crystal; space group; expt.; method; theoretical energy band gap [eV]
Mg21Al2O24; C2/m; -; r2SCAN; 4.9
InSbO4; I41md; -; HSE06; 2.3
Li₇TlAg₃₂F₄₀; P4, No. 75; -; HSE06; 1.2
Ca₄SnTe₅; P2₁/m, No. 11; -; HSE06; 1.2
InMoF₆; R-3, No. 148; -; HSE06; 3.5
half-Heusler UPtSn; -; -; HSE06; 0.7
ordered Ba₀.₅Sr₀.₅O₂; P4/mmm, No. 123; -; HSE06; 4.1
Na₃BiO₄; P2/c, No. 13; band gap 2.61 eV (monoclinic, powder); HSE06; 2.6